First-principles data

CuPt-ordered GaP₀.₅As₀.₅, neutral antisite Ga on the P sublattice (Ga_P), 28-atom supercell, referenced to the pure elements / PET-OMat-S (machine-learned potential) / E_f 2.15 eV
monoclinic CdHg₂Te₅Zn₂ in C2, #5, (100) face, t_film = 5.0 Å / PET-OMAD-S (machine-learned potential) / surface energy per unit area 0.32 J/m2
Fe2P-type GePt₂ / PET-OMat-S (machine-learned potential) / formation enthalpy -0.35 eV per atom
CaMoO4 in C2/m / vdW-DF2 / calculated largest energy gap near the Fermi level 3.997 eV / calculated gap between the highest occupied and lowest unoccupied levels 3.997 eV; vs measured: CaMoO4 (tetragonal scheelite, I41/a): band gap = 3.79 eV (powder, UV-vis diffuse reflectance)
tetragonal FeNi₉Zr₂ in P4/mmm, #123, neutral Ni vacancy defect (Vac_Ni) (site 1 of 4), 48-atom supercell / PBEsol / N(E) within ~0.4 eV of EF 0.513 states/eV per atom / spin polarization near EF -21.34 % / net μ_spin per cell 18.83 Bohr magnetons / maximum local spin moment 3.061 Bohr magnetons
chalcopyrite CdP₂Sn in I4̄2d, #122, substitutional Ca on the Cd site (Ca_Cd), sublattice concentration 1/8 / r2SCAN / a 5.988 angstrom / unit cell dimension c 11.58 angstrom / mean dopant–neighbour distance over the 4 closest atoms 2.736 angstrom / change in average atomic volume 1.724 %
monoclinic Cd₄S₂Te₃Zn in Cm, #8 / HLE17 / calculated band gap 0.95 eV
monoclinic C₇Hf₅Ta₂ in C2/m, #12, substitutional B on the C site (B_C) (site 4 of 4), sublattice concentration 1/21 / BEEF-vdW / N(E) within ~0.4 eV of EF 0.226 states/eV per atom
tetragonal BaPdRhSb₂ in P4/nmm, #129, (100) face, t_film = 7.0 Å / r2SCAN / surface energy per unit area 0.77 J/m2
triclinic Ca₂Li₃Pt₃Sr₄ in P1, #1 / PET-OMat-S (machine-learned potential) / bulk modulus K 20 GPa
cubic InLi₂Mg in Fm3̄m, #225, (110) face, t_film = 7.0 Å / rMS-RPBEl / work function 3.62 eV
tetragonal Co₄Ge₆Zr in I4̄2m, #121, (001) face, t_film = 4.3 Å / HSE06 / work function 5.02 eV
rhombohedral IO₃Rb in R3m, #160, substitutional Ba on the Rb site (Ba_Rb), Ba doping level: 14.3% / PBE0 / calculated largest energy gap near the Fermi level 3.708 eV / calculated gap between the highest occupied and lowest unoccupied levels 0.000 eV; vs measured: undoped IO3Rb (R3m): optical gap = 4.0 eV (at an unstated temperature)
monoclinic ordered NbTe₁.₅Se₁.₅ in Pm, #6 / r²SCAN+D3(BJ) / formation enthalpy -0.56 eV per atom
CsRbO2Cl in Cm, (010) surface, 7.3 Å film / LDA (remark: doubtful: the cells may differ in a second way, such as a distortion that only some of them made, so their differences needn't come from the stated change) / N(E) within ~0.2 eV of EF 1.053 states/eV per atom
monoclinic C₅MoTiZr₃ in Cm, #8 / PBEsol / a 5.539 angstrom / lattice parameter b 3.198 angstrom / unit cell dimension c 13.20 angstrom
monoclinic Ge₄HfPd₄Zr₃ in Cm, #8 / PBEsol / average volume per atom 17.2 Å^3/atom
InTi₃, (001) thin film, film thickness ca. 10 Å, Miller–Bravais indices {10-10} in the hexagonal parent, Al substitution at the outermost In positions / PBEsol / calculated band gap 0.00 eV
monoclinic Au₆HfPd₂ in C2/m, #12, (100) face, t_film = 11.7 Å / r²SCAN+SOC / N(E) within ~0.2 eV of EF 0.432 states/eV per atom
AlB2-type B₂Mg, (101̄1) face, t_film = 8.5 Å / HSE06 / work function 3.39 eV
tetragonal Hg₂MgTe₅Zn₂ in I4̄m2, #119, substitutional Au on the Mg site (Au_Mg), sublattice concentration 1/5 / HSE06 / calculated largest energy gap near the Fermi level 1.012 eV / calculated gap between the highest occupied and lowest unoccupied levels 0.000 eV
Ta2Mo in I4/mmm, (110) surface, 6.8 Å film / r2SCAN / nearest-neighbor distance averaged over all atoms 2.719 angstrom / vertical distance between the film's topmost and bottommost nuclei 4.480 angstrom / closest atom–atom distance 2.703 angstrom
Cu4Al3 in R3m, (11-20) surface, 6.8 Å film / HSE06 (remark: doubtful: it includes the strain energy of another functional's geometry) / surface energy per unit area 1.16 J/m2
tetragonal Au₃Pt in I4/mmm, #139 / HSE06 / N(E) within ~0.2 eV of EF 0.200 states/eV per atom
orthorhombic Pb₅SSe₂Te₂ in Immm, #71, (001) face, t_film = 11.0 Å / HSE06 / ionisation energy 4.46 eV
TaNbMo6 in P4/mmm, Hf substituting for Nb, 1 in 4 / r2SCAN / ΔE_sub 0.24 eV
Ti2NbMo3 in C2, Fe substituting for Mo (next to 6 Mo, 4 Nb and 4 Ti), 1 in 12 / HSE06 / ΔE_sub 1.54 eV
monoclinic ordered GaTe₀.₅S₀.₅ in Cm, #8 / PET-OMAD-S+D3(BJ) (machine-learned potential) / average volume per atom 24.0 Å^3/atom
cubic Fe₄MnSc in F4̄3m, #216 / PBEsol / N(E) within ~0.4 eV of EF 1.051 states/eV per atom / spin polarization near EF 29.89 % / maximum local spin moment 3.222 Bohr magnetons
cubic AlRhRuTi in F4̄3m, #216 / r²SCAN-L / N(E) within ~0.2 eV of EF 0.064 states/eV per atom
trigonal AgCuMg₃RhY₃ in P3, #143, neutral Mg vacancy defect (Vac_Mg), 27-atom supercell, referenced to the pure elements / BLYP (remark: doubtful: it includes the strain energy of another functional's geometry) / E_f 1.12 eV
rhombohedral BBe₂FO₃ in R3̄c, #167, substitutional Si on the B site (Si_B), sublattice concentration 1/6 / HSE06 / calculated largest energy gap near the Fermi level 3.233 eV / calculated gap between the highest occupied and lowest unoccupied levels 3.233 eV / net μ_spin per cell 1 Bohr magnetons / maximum local spin moment 0.132 Bohr magnetons